First-principles data

With DFT (r2SCAN), we obtain for Li2In3Bi3 [R3m, rhombohedral] a volume per atom of 32 Å³ per atom.
Calculations on ordered Hf0.5Ti0.5O2 [P21/c, monoclinic] (non-spin-polarized) with DFT (r2SCAN) yield a volume per atom of 11 Å³ per atom.
Calculations on GaMo3O6 [R-3] with DFT (r2SCAN) yield a volume per atom of 12 Å³ per atom.
Calculations on FeSn(SeO3)2 [P21, monoclinic] with r2SCAN+U+rVV10 yield a volume per atom of 14 Å³ per atom.
With DFT (r2SCAN), we obtain for Pd3In [P63/mmc, hexagonal] a volume per atom of 16 Å³ per atom.
With DFT (r2SCAN), we obtain for cryolite-type sodium hexafluoronickelate(III) a volume per atom of 12 Å³ per atom. In the lab, it shows a volume of 12.11 Å³/atom (diffraction).
With r2SCAN+rVV10, we obtain for Cu2CdO2 [P-4c2, tetragonal] a volume per atom of 14 Å³ per atom.
Calculations on Sc3O5 [Pc, monoclinic] with DFT (r2SCAN) yield a volume per atom of 12 Å³ per atom.